DFT results

When GeTe (Fm-3m) is measured, the volume is 26.81 Å³/atom (diffraction). rhombohedral germanium monotelluride was studied in r2SCAN+D4, where its mean atomic volume equals 28.0 Å3/atom. Within r2SCAN+rVV10, nickel gallium sulfide (NiGa2S4) (P-3m1) is found to have a magnetic moment per atom of 0.00 Bohr magnetons per atom. Ta2ZnC (P63/mmc) was studied in GGA-PBEsol, where its E_f equals -0.44 eV/atom. Within phonons alone in r2SCAN, at 300 K, Sc3BeB3S (P3m1) (spin-orbit: if heavy) is found to have an intrinsic (phonon-limited) resistivity ρ at 300 K of 34.32 μΩ·cm and a r2SCAN electron mean free path at 300 K, including any spin-orbit correction of 5.0 nm. Within r2SCAN meta-GGA, PtIr2TeSe5 (Pnma) is found to have a magnetic moment per atom of 0.00 Bohr magnetons per atom. Within rev-vdW-DF2, PbCO3 (R32) is found to have a magnetic moment per atom of 0.00 Bohr magnetons per atom. BeTaTe (Cmcm) was studied in linear response in r2SCAN, where its λep (r2SCAN) equals 0.79. Within r2SCAN meta-GGA, AgUS3 (Pnma) is found to have a B0 of 49 GPa. The (221) surface of CdZnP4 (C2221) was studied in r2SCAN meta-GGA, where its surface energy γ equals 0.64 J/m^2. Within GGA-PBEsol, NdZn3Pb (I4mm) is found to have a density ρ of 8.79 g/cc and a density of states at the Fermi level of 0.22 per eV per atom. CsSnAs (P63mc) (temperature: 600, bands: hse06, carriers: holes, doping: 19) was studied in r2SCAN's bands fitted to HSE06's (with spin-orbit coupling), where its electronic band gap used (HSE06 hybrid functional, spin-orbit effects included) equals 0.55 eV. When InSb (F-43m) is measured, the shear modulus is 22.1 GPa (isotropic average of measured elastic constants) and the Young's modulus is 61.9 GPa (zincblende, isotropic polycrystal average). Within r2SCAN+rVV10, zinc blende indium(III) antimonide (F-43m) is found to have a shear modulus G of 22 GPa and an E of 58 GPa.